First-principles data

| compound | space group | case | theory | remark | result | experiment |
|---|---|---|---|---|---|---|
| CaTi2SnO6 | R3 | gap: G0W0, wavelength: 633, pitch: 285, height: 316 | r2SCAN with the gap of G₀W₀@r2SCAN, with independent particles | - | n (film, λ = 633 nm) 2.44; film k at 633 nm 0.00 | - |
| BaSr3Sc2Ga2O10 | P21 | - | DD-RSH-CAM with spin-orbit coupling | - | calculated E_gap 5.99 eV | - |
| Ti3W4C7 (01-12) surface | R-3m | - | r2SCAN | - | E_surf 3.07 J m⁻² | - |
| baddeleyite-type titanium(IV) oxide | - | - | HSE06 | - | V/N 9.6 A^3/atom | volume = 8.68 Å³/atom (diffraction) |
| barium metatantalate | P-31m | - | r2SCANh | - | net magnetic moment μ 0.00 μ_B/atom | - |
| Ba2ZrWO6 | Fm-3m | - | r2SCAN | - | shear modulus μ 88 GPa; Young modulus 227 GPa | - |
| SrPbLa2Ga2O8 | P21 | - | r2SCAN | - | shear modulus μ 43 GPa; Young modulus 112 GPa | - |
| Cd2PI | Pna21 | - | r2SCAN | - | shear modulus μ 11 GPa; Young modulus 30 GPa | - |
| Na2MgSi | P63/mmc | temperature: 600, bands: hse06, carriers: holes, doping: 19 | AMSET without the carriers' screening of phonons (r2SCAN's bands fitted to HSE06's, with spin-orbit coupling) | - | AMSET-calculated hole mobility μ_h at 600 K 28 cm² V⁻¹ s⁻¹; AMSET hole mobility along the second-best axis at 600 K 42 cm² V⁻¹ s⁻¹; fraction of hole scattering due to polar phonons in the pure crystal at 600 K 81 %; hole POP scattering rate at 600 K (undoped crystal) 79.7 per ps; μ_h (p = 10¹⁹ cm⁻³, 600 K, AMSET) 25 cm² V⁻¹ s⁻¹; AMSET electrical conductivity at 600 K for a hole concentration of 10¹⁹ cm⁻³ 48 S/cm | - |
| WRhPd | Imm2 | - | r2SCAN | with spin-orbit coupling | energy above the convex hull of competing phases 51 meV atom⁻¹ | - |
| Cs2KBi | P63/mmc | temperature: 300 | derived from AMSET without the carriers' screening of phonons (r2SCAN's bands fitted to HSE06's, with spin-orbit coupling), and from the phonons' Boltzmann equation (r2SCAN+rVV10) | - | maximum p-type thermoelectric figure of merit at 600 K (κ_L scaled from 300 K) 0.37 | - |
| Ag2Te3 (10-14) surface | R-3m | - | r2SCAN+rVV10 | perhaps lowered by a distortion | E_surf 0.50 J m⁻² | - |